We ran GGA-PBEsol on Pb4SnSe5 (C2/m) and found that its unit-cell parameter a is 7.431 angstrom, its b-axis lattice constant is 4.290 angstrom and its c-axis length is 17.71 angstrom. We ran r²SCAN on La substituting for Sr in Pd5Sr (P6/mmm) (16.7% La-doped) and found that its unit-cell parameter a is 5.407 angstrom, its c-axis length is 4.411 angstrom, its average of the 18 shortest interatomic distances from the doping site is 3.340 angstrom and its per-atom volume change ΔV/V0 is -0.100 %. When PdBa2O3 (Immm) is calculated with GGA-PBE, the unit-cell parameter a is 3.884 angstrom, the b-axis lattice constant is 4.151 angstrom, the c-axis length is 13.44 angstrom, the crystallographic density Dx is 6.577 g/cc, the average nearest-neighbour interatomic distance is 2.281 angstrom and the minimum interatomic distance is 2.076 angstrom. As measured, PdBa2O3 (Immm) has a = 3.836, b = 4.08, c = 13.335 Å (powder X-ray diffraction, on the paper's own axes). When Hg substituting for In in ordered In0.5Ga0.5S (R3m) (1/7 substitution) is calculated with PBE+D3(BJ), the unit-cell parameter a is 3.743 angstrom, the c-axis length is 23.18 angstrom, the average of the 4 shortest interatomic distances from the doping site is 2.581 angstrom and the per-atom volume change ΔV/V0 is -1.115 %. When TlSe-type InTlSe2 is calculated with GGA-PBEsol, the unit-cell parameter a is 7.987 angstrom, the c-axis length is 6.814 angstrom, the crystallographic density Dx is 7.290 g/cc, the average nearest-neighbour interatomic distance is 2.817 angstrom and the minimum interatomic distance is 2.622 angstrom. As measured, InTlSe2 (I4/mcm) has a = 8.075 Å and a density of 7.18 g/cm³ (tetragonal, single crystal, 293 K). When Si substituting for B (site 2 of 3) in Al2B3N5 (Cm) (16.7% Si-doped) is calculated with GGA-PBEsol, the unit-cell parameter a is 9.168 angstrom, the b-axis lattice constant is 2.808 angstrom, the c-axis length is 6.966 angstrom, the average of the 4 shortest interatomic distances from the doping site is 1.765 angstrom and the per-atom volume change ΔV/V0 is 4.654 %. We ran GGA-PBE on Sb substituting for Ge (site 2 of 3) in GeO2 (C2) (1 in 8) and found that its unit-cell parameter a is 8.055 angstrom, its b-axis lattice constant is 12.50 angstrom, its c-axis length is 5.489 angstrom, its average of the 4 shortest interatomic distances from the doping site is 1.997 angstrom and its per-atom volume change ΔV/V0 is 3.034 %. When Sb substituting for Mn in rock-salt MnO (Fm-3m) (1/16 substitution) is calculated with GGA-PBE (remark: not the ground state), the unit-cell parameter a is 4.511 angstrom, the average of the 6 shortest interatomic distances from the doping site is 2.314 angstrom and the per-atom volume change ΔV/V0 is 4.633 %.